Within PBE+D3(BJ), Bi₃Te₂Se (P3m1) (ε_biax = +1% in the (0001) plane, all other strains zero) is found to have a strain energy per atom of 1.941 meV/atom and a mean in-plane stress σ∥ (positive = tensile) of 0.961 GPa.
Cd3SeTe2 (P3m1) was studied in PBE+D3(BJ), where its cell volume per atom equals 33 Å³ per atom.
BiTaN2Cl2 (Cmmm) was studied in SevenNet-l3i5 (machine-learned potential) (remark: without LO-TO splitting), where its highest Γ-point phonon frequency equals 789 cm⁻¹.
AlZr₂Ti (R-3m) (-1.6% [11-20] uniaxial strain) was studied in PBE, where its cell length a equals 4.868 Å, its cell parameter along the c axis equals 11.80 Å, its density ρ equals 5.375 g/cc, its ⟨dNN⟩ equals 2.946 Å, its shortest Al–neighbor distance in the first coordination shell equals 2.953 Å and its distance from aluminum to the furthest atom in its first coordination sphere equals 2.960 Å.
cubic HfO₂ (Fm-3m) was studied in PBE, where its formation enthalpy equals -3.4 eV/atom. When HfO2 (monoclinic, P21/c) is measured, the formation enthalpy is -1144.7 kJ/mol (298 K).
InCsI₄ (Cmmm) was studied in r²SCAN, where its cell volume per atom equals 52 Å³ per atom. In experiments on InCsI4 (P21/c), the volume is 47.41 Å³/atom (diffraction).
Within PBEsol, CaC₂-II is found to have a calculated Eg of 1.7 eV.
Within WC, TlZn₃PAs₂ (P-6m2) is found to have an average DOS within approximately ±0.2 eV of the Fermi level of 0.466 states/eV per atom.